compound	space group	theory	remark	result	expt.
layered monoclinic germanium disulphide	-	revTPSS	it relaxed far from the starting structure	E_form -0.4 eV/atom	formation enthalpy = -125 kJ/mol, or -0.431 eV per atom (at 298 K, by fluorine bomb calorimetry)
chalcopyrite copper aluminium disulphide	-	PBE0	-	bulk modulus B0 82 GPa	bulk modulus = 99 GPa (300 K, X-ray diffraction under pressure)
corundum-type Ti2O3	R-3c	HSEsol	-	computed band gap Eg 1.4 eV	band gap = 0.2 eV (corundum, optical conductivity)
monoclinic barium pentatitanate (BaTi5O11)	P21/c, no. 14	DFT (PBEsol)	-	high-frequency dielectric constant 5.97	-
chalcopyrite zinc tin diphosphide	I-42d, no. 122	AM05	without LO-TO splitting	highest Γ-point phonon frequency 349 1/cm	-
Fe3P	I-4	r2SCAN meta-GGA	-	E_form -0.3 eV/atom	formation enthalpy = -163.2 kJ/mol (298 K)
B2 RhGa	Pm-3m, no. 221	vdW-DF2	-	volume per atom 15 Å3/atom	volume = 13.55 Å³/atom (diffraction)
MoF5	C2/m	r2SCAN+D4	-	magnetic moment 0.0 μ_B/atom	-
CeRhIn5	P4/mmm	B3LYP	-	E_form -0.6 eV/atom	-
orthorhombic YCu2	Imma, no. 74	r2SCAN0	-	volume per atom 18 Å3/atom	volume = 18.07 Å³/atom (diffraction)
orthorhombic CsGeB3O7	Pna21, no. 33	B3LYP	-	lattice parameter a 9.681 Å; b 10.383 Å; lattice parameter c 7.084 Å	a = 9.542, b = 9.823, c = 7.009 Å (293 K, diffraction, on the paper's own axes)
orthorhombic tetraindium tritelluride (In4Te3)	Pnnm, no. 58	DFT (PBEsol)	-	volume per atom 31 Å3/atom	volume = 31.62 Å³/atom (diffraction)
(NH4)6Sb4(SO4)3F12	P3	HSE06 hybrid DFT	it relaxed far from the starting structure	lattice parameter a 17.396 Å; lattice parameter c 7.617 Å	a = 16.993, c = 7.514 Å (trigonal, single crystal, 153 K, X-ray diffraction)
zinc-blende copper monochloride	-	RPBE	-	aggregate shear modulus 11.2 GPa; Young's modulus of a randomly oriented polycrystal 30.7 GPa; Poisson's ratio of a randomly oriented polycrystal 0.364; elastic stiffness coefficient c11 45.9 GPa; elastic stiffness coefficient c12 33.4 GPa; elastic stiffness coefficient c13 33.4 GPa	shear modulus = 8.9 GPa, Young's modulus = 24.8 GPa, Poisson's ratio = 0.396 (zincblende, Hill average from single-crystal stiffnesses, ultrasonic pulse), C11 = 45.4 GPa (single crystal, 300 K), C12 = 36.2 GPa (sphalerite, 300 K)
siderite (FeCO3)	R-3c	r2SCAN+D4	-	bulk modulus B0 128 GPa	bulk modulus = 123.7 GPa (siderite, adiabatic)
cubic boron monoarsenide	-	MS2	-	elastic stiffness coefficient c33 300 GPa; elastic stiffness coefficient c44 165 GPa; elastic stiffness coefficient c66 165 GPa	C44 = 149 GPa (cubic, single crystal, 298 K)
beta-SrCN2	R-3m	optB86b-vdW	-	computed band gap Eg 3.2 eV	-
stolzite (lead tungsten oxide)	-	PET-OMATPES (a learned potential that was trained on r2SCAN), at its own relaxed structure and not DFT's	-	volume per atom 15 Å3/atom	volume = 15.04 Å³/atom (290 K, diffraction)
löllingite-type ruthenium diarsenide	-	PBE0	-	lattice parameter a 5.408 Å; b 6.179 Å; lattice parameter c 2.966 Å	a = 5.428, b = 6.183, c = 2.969 Å (diffraction, on the paper's own axes)
C14 YOs2	P63/mmc, no. 194	MS2	-	volume per atom 18 Å3/atom	-
hexagonal tungsten tetraboride (WB4)	P63/mmc, no. 194	SCAN	-	elastic stiffness coefficient c33 1020 GPa; elastic stiffness coefficient c44 158 GPa; elastic stiffness coefficient c66 226 GPa	-
monoclinic lithium triniobate (LiNb3O8)	P21/c, no. 14	r2SCAN+D4	-	lattice parameter a 7.468 Å; b 5.011 Å; lattice parameter c 15.287 Å; β 107.37 °	a = 7.456 Å (powder X-ray diffraction, on the paper's own axes)
YCu	Pm-3m	r2SCAN+rVV10	-	volume per atom 20 Å3/atom	-
monoclinic Pb3BiV3O12	Cc, no. 9	HSE06 hybrid DFT	-	E_form -2.0 eV/atom	-